Computed values

We ran PBEsol+U on CrCuO2 (space group C2/m, no. 12) and found that its maximum local spin moment is 2.749 Bohr magnetons. When CrCuO2 (R-3m) is measured, the ordered moment is 2.8 μB (for Cr, give or take 0.2, the largest moment of an elliptical helix, at 5 K, by neutron diffraction, on a single crystal).
When ordered W0.75Mo0.25Te2 (space group P-6m2, no. 187) is calculated with rVV10, the C33 is 50.61 GPa and the C44 is 16.97 GPa.
When simple cubic Bi is calculated with PBEsol+D3(BJ), the D(E) averaged from about 0.2 eV below to about 0.2 eV above EF is 0.527 states/eV per atom and the mean Fermi velocity ⟨vF⟩ is 17.53 10⁵ m/s.
When Al3B5N8 (space group Pmm2, no. 25) (pressure: 2 GPa) is calculated with rev-vdW-DF2, the longest Al–neighbour distance in the first coordination sphere is 1.876 Å and the volumetric strain is -4.792 %.
When Y3InN4 (space group R-3m) (+1.2% biaxial strain in the (0001) plane) is calculated with DFT-PBE, the E_strain is 4.490 meV atom⁻¹ and the mean biaxial stress (tension positive) is 4.116 GPa.
When SnGeCO (space group P3m1, no. 156) is calculated with MACE-MPA-0 (machine-learned potential), the volume is 16.8 Å3/atom.
When a two-dimensional crystal of CuO is calculated with DFT-PBE, the D(E) averaged from about 0.2 eV below to about 0.2 eV above EF is 0.491 states/eV per atom.
We ran DFT-PBEsol on LiInH2F2 (space group R3m, no. 160) and found that its CBM effective mass is 0.50 mₑ.